r2SCAN+D3(BJ)-ATM run on SbVZr(001) surface (I4/mmm), d_slab = 14.3 Å finished: surface formation energy = 1.30 J/m^2
r²SCAN run on Al3Cu4GaO8 (C2/m) finished: crystal density = 5.437 g/cc, mean nearest-neighbour (NN) spacing = 1.878 Å, a-axis lattice constant = 23.25 Å, unit-cell parameter b = 2.874 Å, c-axis length = 4.986 Å, lattice parameter β (conventional cell) = 102.4 °
N12 run on Ba3CaO9Ru2 (P63/mmc), neutral interstitial calcium, supercell size: 30 atoms, reference: pure elements (remark: not the ground state; doubtful: it includes the strain energy of another functional's geometry) finished: ΔEf = -0.57 eV
HISS run on CrSbSe3 (Pnma) finished: calculated largest Eg near the Fermi energy = 1.534 eV, calculated occupied-unoccupied gap = 1.534 eV, maximum local spin moment = 3.195 Bohr magnetons [experiment: band gap 0.7 eV (polycrystal, resistivity against temperature)]
rev-vdW-DF2 run on Br6CoMg2 (P-31m), 2D slab, 2L (remark: doubtful: the run may have ended in a false, metastable or unconverged electronic or spin state) finished: WF = 6.20 eV
HSE run on AlCu2Nb (P4/mmm) finished: calculated electronic band gap = 0.00 eV
GGA-PBEsol run on Sn2SSe2Te (Imm2) finished: near-Fermi-level density of states (DOS, window half-width ≈ 0.4 eV) = 0.218 states/eV per atom
r²SCAN run on zincblende GaN, nitrogen-site chlorine, 1 out of 16 (remark: doubtful) finished: substitution energy E_sub = 4.80 eV
SCAN+rVV10 run on ZrTa2Si2 (P4/mbm) finished: near-Fermi-level density of states (DOS, window half-width ≈ 0.4 eV) = 0.299 states/eV per atom
r²SCAN run on vacancy-ordered double perovskite Cs2SnBr6 (Fm-3m) finished: a-axis lattice constant = 10.98 Å, crystal density = 4.338 g/cc, mean nearest-neighbour (NN) spacing = 2.908 Å, minimum interatomic distance = 2.630 Å [experiment: a = 10.8 Å]
MGGAC run on M-O4TaTb(010) surface, d_slab = 10.9 Å finished: net magnetic moment μ = 1.00 μB per atom
PBEsol+DMFT run on Al6Ni(11-20) surface (R-3), d_slab = 11.0 Å finished: largest paramagnetic-state d-shell local moment at long times = 0.050 Bohr magnetons, instantaneous d-shell moment (maximum over sites) = 0.991 Bohr magnetons, ratio of the quasiparticle effective mass to the band mass = 1.057